DFT results

With HSE06 hybrid DFT, we obtain for RhPS (P213) a theoretical band gap of 2.24 eV.

Calculations on MgCd₂SeSTe (#8) with vdW-DF2 (remark: without LO-TO splitting) yield a top optical phonon of 313 cm-1.

With HSE06 hybrid DFT, we obtain for ordered Ba₀.₅Ca₀.₅S (#194) a theoretical band gap of 3.00 eV.

Calculations on KSbO₂ (#15) with AM05 yield a theoretical smallest direct gap of 1.827 eV.

With rVV10, we obtain for 1T-NbTe2 (P-3m1) (remark: without LO-TO splitting) a top optical phonon of 244 cm-1. In the lab, NbTe2 (monoclinic distorted 1T, C2/m) shows a highest zone-centre phonon of 254.1 cm⁻¹ (Raman spectroscopy).

Calculations on mercury hafnium nitride (HgHfN₂) (#166) with DFT-LDA yield a volume of 14.3 Å³/atom.

With PET-OMat-S (machine-learned potential), we obtain for BaIrRhC2 (I-4m2) a lowest optical phonon at the zone centre (negative if imaginary) of 47.28 cm⁻¹.

Calculations on Zr₂SSeTe₂ (#156) with rVV10 yield a density of states within about 0.2 eV of the Fermi level of 0.499 states/eV per atom.

With HSE06 hybrid DFT, we obtain for BaCa2Br6 (P-31m) (-1.2% uniaxial strain along [0001]) a theoretical smallest direct gap of 5.872 eV, an energy relative to the unstrained cell of 0.219 meV/atom and a uniaxial stress, positive in tension of -0.155 GPa.

Calculations on PbPo (F-43m) with DFT (PBEsol) (remark: doubtful: the gap is so narrow that the bands may be inverted) yield a hole mass (harmonic mean over directions) of 0.333 m_e.

Calculations on TiTa2Ru5Al2 (P4/mmm) with DFT-LDA yield a density of states within about 0.2 eV of the Fermi level of 0.380 states/eV per atom.

With r²SCAN+rVV10+SOC, we obtain for tin molybdenum sulfide (SnMoS₄) (#8) a density of states within about 0.2 eV of the Fermi level of 0.294 states/eV per atom.

With r²SCAN+rVV10, we obtain for graphite (C) (#194) ([11-20]–[0001] shear strain: +1.2%) an energy relative to the unstrained cell of 0.020 meV/atom and a shear stress of 0.063 GPa.

Calculations on scandium indium yttrium nitride (Sc₃InYN₅) (#160) with B1WC yield a theoretical smallest direct gap of 2.394 eV.

With PET-OMat-S (machine-learned potential), we obtain for wurtzite ZnS (P63mc) a volume of 20.2 Å³/atom. Experimentally, it has a volume of 19.81 Å³/atom (diffraction).

Calculations on rubidium copper hafnium sulfide (Rb₂Cu₂HfS₄) (#21) with HSE06 hybrid DFT (remark: without LO-TO splitting) yield a top optical phonon of 390 cm-1.

With PET-MAD-S 1.6 (machine-learned potential), we obtain for VSiSb (#129) (remark: without LO-TO splitting) a top optical phonon of 390 cm-1.

With HSE06 hybrid DFT, we obtain for strontium cadmium antimonide (Sr₂CdSb₂) (#36) (+0.5% uniaxial strain parallel to [001]) a theoretical band gap of 1.26 eV.

Calculations on tantalum zirconium molybdenum phosphide (Ta₂ZrMoP₄) (#25) (lattice parameters set to Ta₂NbMoP₄ values) with r2SCAN meta-GGA (remark: doubtful) yield an electron-phonon coupling constant λ of 0.112 and an electrons' mean free path at 300 K of 16.85 nm.

With HSE06 hybrid DFT, we obtain for Cd₆S₂Te₃Se (#1) (lattice parameters set to Hg₆S₂Te₃Se values) a theoretical band gap of 1.41 eV.

With PET-OMat-S (machine-learned potential), we obtain for Ba₂SrMgZn₂Se₆ (#12) an energy of formation of -1.45 eV/atom.

With HSE06 hybrid DFT, we obtain for SnFe3Ge2 (P6/mmm) a density of states within about 0.2 eV of the Fermi level of 0.294 states/eV per atom, a spin polarisation near the Fermi level of -3.27 % and a largest spin moment on one atom of 2.906 μB.

With PET-OMat-S (machine-learned potential), we obtain for tantalum niobium carbide (Ta₂NbC₂) (#15) a volume of 13.2 Å³/atom.

Calculations on ordered Ta₀.₅Nb₀.₅As₂ (#8) (-3% uniaxial strain parallel to [001]) with r2SCAN meta-GGA yield a lowest optical phonon at the zone centre (negative if imaginary) of 131.0 cm⁻¹.

With DFT-LDA, we obtain for SnPtS3Te (P3m1) (remark: doubtful: it relaxed to a cell whose proportions differ from the given one's by over 8%) a density of states within about 0.2 eV of the Fermi level of 0.199 states/eV per atom.

With HSE06 hybrid DFT, we obtain for lead cadmium telluride (Pb₆CdTe₇) (#139) an energy of formation of -0.45 eV/atom.

Calculations on black P (Cmce) (+3% shear strain between [100] and [001]) with rVV10 (remark: without LO-TO splitting) yield a top optical phonon of 454 cm-1. Experiment gives unstrained P (orthorhombic A17 black phosphorus, Cmce) a highest zone-centre phonon of 467 cm⁻¹ (Raman).

With PET-MAD-S 1.6 (machine-learned potential), we obtain for Cu₂ZnGeSe₂STe (#1) a volume of 22.2 Å³/atom.

Calculations on titanium oxide (TiO₃) (#63) with r²SCAN+D3(BJ) (remark: doubtful) yield a hole mass (harmonic mean over directions) of 3.544 m_e.

With r2SCAN meta-GGA, we obtain for GaHBr (#71) a volume of 27.9 Å³/atom.

Calculations on cadmium lead sulfide (CdPb₄S₅) (#71) with r2SCAN meta-GGA yield a volume of 25.4 Å³/atom.

Calculations on Mg4SO3 (Amm2) with HSE06 hybrid DFT yield an energy of formation of -2.28 eV/atom.